Simulation summary

## O₆Pb₂SnTi (space group P4mm)
PBE results
electron effective mass: 0.78 electron masses

## CGe₃Pb₂Si₂ (space group Pm), constrained to the Sn₂Si₂CGe₃ lattice
PBEsol results
density of states within about 0.2 eV of the Fermi level: 0.113 states/eV per atom

## AsPd₃ (space group I4̄)
PET-OMat-S (machine-learned potential) results
volume: 15.7 Å³ per atom

## Ge₃HfO₈ (space group P2/m)
PBEsol results
calculated smallest direct gap: 1.518 eV

## Sb2POI (space group P4/nmm)
LDA results
remark: doubtful
density of states within about 0.2 eV of the Fermi level: 0.107 states/eV per atom

## HfSiC2 (space group P63mc), +1.6% biaxial strain in the (0001) plane
SevenNet-0 (machine-learned potential) results
energy relative to the unstrained cell: 5.457 meV/atom
mean in-plane stress, positive in tension: 4.150 GPa

## orthorhombic BaCl₂ (space group Pnma)
CHGNet 0.3.0 (machine-learned potential) results
volume: 30.4 Å³ per atom
measured: volume 29.24 Å³/atom (diffraction)

## MoN₃W₂ (space group P3m1), +2% biaxial strain in (0001), no Poisson relaxation
AM05 results
remark: doubtful
energy relative to the unstrained cell: 16.96 meV/atom

## NbV (space group Cmmm), +2.25% shear strain between [100] and [001]
PBE results
lowest optical phonon at the zone centre (negative if imaginary): 141.4 cm⁻¹

## cubic HfO2 (space group Fm-3m)
optB88-vdW results
remark: doubtful: it includes the strain energy of another functional's geometry
formation energy: -3.83 eV per atom
measured: HfO2 (phase not stated): formation enthalpy -1140 kJ/mol

## BaO₆PbTi₂ (space group Pmm2), applied [001]–[010] shear of +3%
SCAN results
calculated smallest direct gap: 2.598 eV

## MgCdW2O6 (space group R3)
PBE results
formation energy: -1.72 eV per atom

## Au2In2SeS3 (space group C2)
PET-MAD-S 1.6 (machine-learned potential) results
formation energy: -0.45 eV per atom

## Hf₂N₃Nb (space group Cmcm)
PBEsol results
density of states within about 0.4 eV of the Fermi level: 0.366 states/eV per atom
energy relative to the I4/mmm order: 4.957 meV/atom

## NiPtSi₂ (space group Pmc2₁)
PBEsol results
remark: without LO-TO splitting
highest zone-center phonon: 409 cm⁻¹

## FHg₂P (space group R3m)
SevenNet-l3i5 (machine-learned potential) results
shear modulus (Hill average): 6.17 GPa
Young's modulus (Hill average): 17.67 GPa
elastic constant C11: 68.27 GPa
elastic constant C12: 53.57 GPa
elastic constant C13: 26.99 GPa
elastic constant C33: 49.57 GPa